First-principles data

HSE06 run on NaLaTi2O6 (space group R32) finished: calculated energy gap = 3.6 eV
r²SCAN+rVV10 run on F3KTi (space group I4/mcm, no. 140) finished: volume = 14 A^3/atom
r²SCAN+rVV10 run on CrMn2O6Tl (space group Cm, no. 8) finished: ρ = 5.53 g/cm^3, energy relative to competing phases = 13 meV per atom, cohesive energy per atom = 5.00 eV atom⁻¹
r2SCAN run on orthorhombic CaO3V finished: formation enthalpy = -3.0 eV atom⁻¹
r2SCAN run on LaMo2Re2Si2 (space group Cmmm, no. 65) finished: compression modulus = 152 GPa
HSE06 run on TiGeTeSe2 (space group Pnma) finished: calculated minimum direct band gap = 0.39 eV
r²SCAN+D4 run on H2I2O (space group P21, no. 4) finished: ρ = 3.85 g/cm^3
optB86b-vdW run on vacancy-ordered double perovskite Cl6Cs2Sn finished: ρ = 3.62 g/cm^3, energy relative to competing phases = -91 meV per atom
HSE06 run on AlCaF6Li (space group P312, no. 149) finished: volume = 11 A^3/atom [measured: AlCaF6Li (P-31c): volume 11.63 Å³/atom (diffraction)]
r²SCAN+rVV10 run on As3RbZn4 (space group P4/mmm, no. 123) finished: volume = 22 A^3/atom [measured: volume 22.52 Å³/atom (200 K, diffraction)]
r²SCAN+rVV10 run on Be2BrH4N (space group C2, no. 5) finished: exfoliation energy normalised by in-plane area = 26.2 meV/Å²
r²SCAN+rVV10 run on HfMg2O4 (space group Imma, no. 74) finished: ρ = 5.95 g/cm^3, energy relative to competing phases = 80 meV per atom, cohesive energy per atom = 6.41 eV atom⁻¹
r²SCAN+U run on CrLiO4V2 (space group C2/c, no. 15) finished: formation enthalpy = -2.3 eV atom⁻¹
r2SCAN run on CaPbLu2O5 (space group Cmcm) finished: formation enthalpy = -3.0 eV atom⁻¹
r2SCAN run on Ba2FeReO6 (space group Fm-3m) finished: maximum on-site magnetic moment = 3.72 μB, magnetization = 0.27 T, unsigned degree of spin polarisation at EF = 100 %, ferromagnetic stabilization energy relative to the lowest competing magnetic order = 58 meV per magnetic atom [measured: saturation moment per atom 0.306 μB]
HSE06 run on 3R-CuGaO2 finished: calculated minimum direct band gap = 3.82 eV [measured: CuGaO2 (Pna21): optical gap 1.47 eV (at an unstated temperature, by diffuse reflectance, on a powder)]
r2SCAN run on Ag2MgO3 (space group I-4m2, no. 119) finished: formation enthalpy = -1.0 eV atom⁻¹
r²SCAN+U run on Br6K2W (space group P21/c, no. 14) finished: volume = 33 A^3/atom
r2SCAN run on BiO2 (space group Pna21) finished: ρ = 9.01 g/cm^3, cohesive energy per atom = 3.75 eV atom⁻¹
derived from the RPA on formation and cohesion (on PBEsol's orbitals) run on ScZrB4 (space group P6/mmm) finished: negative of the RPA specific enthalpy of formation = 3.150 kJ/g
r²SCAN+rVV10 run on K2Ni3Se4Zn (space group C2, no. 5) finished: maximum on-site magnetic moment = 1.04 μB, magnetization = 0.00 T, ferromagnetic stabilization energy relative to the lowest competing magnetic order = -32 meV per magnetic atom
PBE run on Na2O8PdSe2 (space group P-1, no. 2) finished: ρ = 3.50 g/cm^3, energy relative to competing phases = -4 meV per atom, cohesive energy per atom = 3.76 eV atom⁻¹
r²SCAN+rVV10 run on AuBr6Cs2Lu (space group Fm-3m, no. 225) finished: ρ = 5.47 g/cm^3, energy relative to competing phases = 105 meV per atom, cohesive energy per atom = 3.53 eV atom⁻¹
HSE06 run on F5Hg2In (space group C2/m, no. 12) finished: calculated minimum direct band gap = 4.13 eV, ρ = 6.94 g/cm^3, energy relative to competing phases = 13 meV per atom